TiBr2 (space group P63/mmc) was studied in optB86b-vdW, where its volume per atom equals 23 Å^3/atom.
Within r²SCAN, Be7Os2Si2B (space group R3m, #160) is found to have a volume per atom of 9 Å^3/atom.
Within r2SCAN+rVV10, BeYKSe3 (space group Cmcm, #63) is found to have a volume per atom of 26 Å^3/atom.
Within r2SCAN+U, MnNiLi3O5 (space group C2/m, #12) is found to have a volume per atom of 8 Å^3/atom.
Within r²SCAN, CoCu4Li3O8 (space group C2/m, #12) is found to have a volume per atom of 9 Å^3/atom.
Within HSE06, CaB3C2N (space group Amm2, #38) is found to have a volume per atom of 11 Å^3/atom.
Pt9Pd6P2 (space group R-3, #148) (treated as non-magnetic) was studied in r²SCAN, where its volume per atom equals 15 Å^3/atom.
In the lab, TaO (Fm-3m) shows a volume of 10.81 Å³/atom (diffraction). TaO (space group Pm-3m) was studied in r²SCAN, where its volume per atom equals 12 Å^3/atom.
Within r2SCAN+rVV10, Rb3BN2 (space group C2/c, #15) is found to have a volume per atom of 21 Å^3/atom.
Within r²SCAN, OsScCaH6 (space group F-43m, #216) is found to have a volume per atom of 9 Å^3/atom.
K4H (space group P-3m1, #164) was studied in r2SCAN+rVV10, where its volume per atom equals 51 Å^3/atom.
Measurements on HgRbF3 (Pm-3m) find a volume of 17.86 Å³/atom (diffraction). Within r²SCAN, cubic perovskite HgRbF3 is found to have a volume per atom of 19 Å^3/atom.